| Crystal | Symmetry | Case | Method | Remark | Result | experiment |
|---|---|---|---|---|---|---|
| HoCrB3C | Pbam | - | GGA-PBE | - | formation enthalpy -0.5 eV/atom | - |
| PtNi3Ge4 | P4/mmm | - | PW91 | - | density of electronic states g(E) within roughly 0.2 eV on either side of the Fermi level 0.531 states/eV per atom | - |
| PtNi3Si4 | Pm | under biaxial strain of +0.5% in the (001) plane | GFN1-xTB (tight binding) | doubtful: it relaxed to a cell whose proportions differ from the given one's by over 8% | strain energy 0.163 meV per atom; avg. in-plane stress (+ = tension) 0.501 GPa | - |
| TiSiC2 | P-4m2 | - | GGA-PBE | - | hole effective mass m_h* harmonically averaged over directions 1.233 mₑ; Hill shear modulus 61.83 GPa; isotropic Young's modulus in the Voigt–Reuss–Hill (VRH) scheme 166.4 GPa; stiffness matrix element C11 345.1 GPa; stiffness matrix element C12 61.48 GPa | - |
| ordered Ta0.5Nb0.5As0.5P0.5 | Imm2 | +1% biaxial strain parallel to (100), zero out-of-plane strain | LDA | - | strain energy 4.290 meV per atom; avg. in-plane stress (+ = tension) 4.374 GPa | - |
| FeCoNi | I4mm | pressure: 4 GPa | GGA-PBE | - | a 2.473 Å; c lattice constant 10.75 Å; D_calc 8.759 g/cm^3; average nearest-neighbor distance ⟨d_NN⟩ 2.471 Å; shortest Fe–X distance (X in the first shell) 2.473 Å; maximum first-shell bond length around iron 2.525 Å | - |
| ordered ZnSe0.4Te0.6 | I-4m2 | - | PET-OMAD-S (machine-learned potential) | - | V/N 26 Å3/atom | - |
| Ru2CoPdSi8 | R-3m | - | GGA-PBE | - | density of electronic states g(E) within roughly 0.4 eV on either side of the Fermi level 0.405 states/eV per atom | - |
| BaPO2I | Cmcm | - | SevenNet-0 (machine-learned potential) | - | V/N 24 Å3/atom | - |
| TiV3O8 | Pmm2 | - | r²SCAN | doubtful: the cells may differ in a second way, such as a distortion that only some of them made, so their differences needn't come from the stated change | density of electronic states g(E) within roughly 0.4 eV on either side of the Fermi level 0.358 states/eV per atom; spin polarization near the Fermi level 99.76 % | - |
| Ta2PtNiSi4 | Pm | - | revPBE | doubtful: it includes the strain energy of another functional's geometry | formation enthalpy -0.4 eV/atom | - |
| Al | Fm-3m | - | GGA-PBEsol | - | density of electronic states g(E) within roughly 0.2 eV on either side of the Fermi level 0.402 states/eV per atom; average electron speed at the Fermi level 14.16 10⁵ m/s | - |
| CdMn3Te4 | P-3m1 | collinear AFM, moments changing sign from one (10-10) plane to the next | GGA-PBE | - | magnetic moment per atom 0.0 μB/atom | - |
| ordered Mg0.5Zn0.5Te | R3m | - | GGA-PBEsol | - | V/N 31 Å3/atom | - |
| rock-salt InSe | Fm-3m | - | GGA-PBEsol | - | V/N 24 Å3/atom | - |
| LiFeS2 | P-3m1 | shear strain of +5.4% between the [0001] and [1-100] directions | LDA | - | average nearest-neighbor distance ⟨d_NN⟩ 2.289 Å; shortest Fe–X distance (X in the first shell) 2.233 Å; maximum first-shell bond length around iron 2.257 Å | - |
| ordered AlTa0.5Nb0.5S4 | C2 | under biaxial strain of -1.5% in the (001) plane | GGA-PBEsol | - | strain energy 1.679 meV per atom; avg. in-plane stress (+ = tension) -0.634 GPa | - |
| CaZn3O4 | Amm2 | - | GGA-PBEsol | doubtful: it relaxed to a cell whose proportions differ from the given one's by over 8% | CBM effective mass 0.20 mₑ | - |
| Ag3BiO3 | R3c | - | PBE+D3 | - | calculated bandgap energy 1.5 eV | - |
| PbBr2 | R-3m | input structure: variant 2 in space group R-3m | LDA (VWN) | - | calculated smallest direct gap 2.249 eV | PbBr2 (Pnma): optical gap 3.97 eV (8 K, polarized reflectance) |
| GaNbC2 | P6_3mc | under biaxial strain of +3% in the (11-20) plane | WC | doubtful: the gap is so narrow that the bands may be inverted | hole effective mass m_h* harmonically averaged over directions 0.823 mₑ | - |
| Ga2AlAs3 | P3m1 | - | GGA-PBEsol | - | V/N 23 Å3/atom | - |
| ordered Hf0.5Zr0.5TaSi2 | Pmm2 | under biaxial strain of +2% in the (001) plane | r²SCAN | - | density of electronic states g(E) within roughly 0.2 eV on either side of the Fermi level 0.385 states/eV per atom; avg. in-plane stress (+ = tension) 4.358 GPa | - |
| tetragonal SnP | - | under biaxial strain of -1% in the (001) plane | GGA-PBE | - | lattice strain perpendicular to the (001) planes 0.905 % | - |
| SnGeSi12 | R3m | under biaxial strain of +0.75% in the (0001) plane | GGA-PBEsol | - | a 3.931 Å; c lattice constant 66.95 Å; D_calc 2.938 g/cm^3; average nearest-neighbor distance ⟨d_NN⟩ 2.371 Å; shortest Sn–X distance (X in the first shell) 2.507 Å; maximum first-shell bond length around tin 2.586 Å | - |
| ordered W0.75Mo0.25O3 | I4mm | +1% biaxial strain parallel to (001), zero out-of-plane strain | HSE06@PBE | - | calculated smallest direct gap 1.975 eV | - |
| ScAlO3 | R32 | - | GGA-PBEsol | - | V/N 10 Å3/atom | ScAlO3 (Pnma): volume 9.30 Å³/atom (293 K, diffraction) |
| MgSO4 | Cmcm | - | GGA-PBEsol | - | ε_s 6 | MgSO4 (phase not stated): static permittivity 8.2 (293 K, at 500 kHz) |
| In3GaAs2Sb2 | Cm | +2.4% biaxial strain in the (010) plane | r²SCAN | - | a 14.94 Å; lattice constant b 4.340 Å; c lattice constant 7.830 Å; D_calc 5.363 g/cm^3; average nearest-neighbor distance ⟨d_NN⟩ 2.637 Å; shortest In–X distance (X in the first shell) 2.673 Å | - |
| Mo4Cr4CN7 | P3m1 | under biaxial strain of +1% in the (0001) plane | MACE-MPA-0 (machine-learned potential) | - | V/N 9 Å3/atom | - |
| MoSTe | - | sheet | PET-MAD-S 1.6 (machine-learned potential) | without LO-TO splitting | highest optical phonon frequency at Γ 390 cm-1 | - |
| TaWSe4 | P-3m1 | - | rev-vdW-DF2 | - | formation enthalpy -0.7 eV/atom | - |